chalcostibite copper antimony disulfide in No. 62 by r2SCAN+D4 → bulk modulus B0 54 GPa [experiment: bulk modulus 49 GPa (single crystal, synchrotron single-crystal XRD in neon)]
BaMn2Sb2 in I4/mmm by r2SCAN+rVV10 → formation enthalpy -0.74 eV/atom